Calculated properties

- Hf5 Os4 Ta1 (#123): r2SCAN volume 17.6 Å³/atom
- Hg1 Mo1 O4 (#88): r2SCAN volume 13.0 Å³/atom [expt.: Hg1 Mo1 O4 (C2/c): volume = 13.58 Å³/atom (diffraction)]
- Hg1 Mg1 P4 Sn2 (#82): HSE06 volume 25.1 Å³/atom
- Li4MgN2 (Immm): r2SCAN volume 13.8 Å³/atom
- Co2 Fe1 Mn1 (#225): r2SCAN volume 11.5 Å³/atom
- chalcopyrite MgSiP₂: r2SCAN volume 20.8 Å³/atom [expt.: volume = 20.65 Å³/atom (diffraction)]
- NaCuS2 (Pnnm): r2SCAN volume 19.7 Å³/atom
- C1 Ti2 (#166): r2SCAN volume 13.2 Å³/atom
- Na2CoO3 (Cmc21): r2SCAN volume 13.9 Å³/atom
- Cu7 Zr2 (#12): r2SCAN volume 13.8 Å³/atom
- Co24 Fe5 (#217): r2SCAN volume 11.0 Å³/atom
- F6 Nb1 Rb1 (#148): r2SCAN volume 16.2 Å³/atom
- Cd4 Se5 Zn1 (#36): HSE06+D3 volume 26.5 Å³/atom
- C₁₄H₉N₂Cl (#4): r2SCAN+D4 volume 10.2 Å³/atom
- Br6 Ge1 Rb2 (#225): r2SCAN+rVV10 volume 31.1 Å³/atom
- Sn1 Zn1 Zr6 (#225): r2SCAN volume 21.4 Å³/atom
- Cd1 Hg1 S1 Se1 (#160): r2SCAN volume 27.4 Å³/atom
- alpha-CsSO₂F: r2SCAN volume 21.1 Å³/atom
- Ni3 Y4 Zn1 (#25): r2SCAN volume 20.8 Å³/atom
- Ca1 Cu1 F1 S1 (#129): r2SCAN+rVV10 volume 14.8 Å³/atom
- Ruddlesden-Popper Ba2SnO4 (I4/mmm): r2SCAN volume 16.6 Å³/atom [expt.: volume = 16.17 Å³/atom (diffraction)]
- Fe7 Ni5 (#123): r2SCAN volume 11.3 Å³/atom
- CeNi2Zn (P63/mmc): r2SCAN volume 15.4 Å³/atom [expt.: volume = 15.09 Å³/atom (293 K, diffraction)]
- Cu1 La2 Rh1 (#11): r2SCAN volume 24.4 Å³/atom
- Fe3 Ga1 Ta2 (#194): r2SCAN volume 13.7 Å³/atom
- B1 Dy5 S4 (#87): r2SCAN volume 20.8 Å³/atom
- Co1 Mg1 O2 (#11): r2SCAN+U volume 9.5 Å³/atom
- As2 Hf1 Pd7 (#139): r2SCAN+rVV10 volume 16.2 Å³/atom
- Ca5 S4 Te1 (#139): r2SCAN volume 25.1 Å³/atom
- Ni2 Ru1 Sc6 (#140): r2SCAN volume 19.2 Å³/atom
- Al3 Ca2 Si1 (#166): r2SCAN volume 20.2 Å³/atom
- Fe3 Ga3 Si2 (#2): r2SCAN volume 12.8 Å³/atom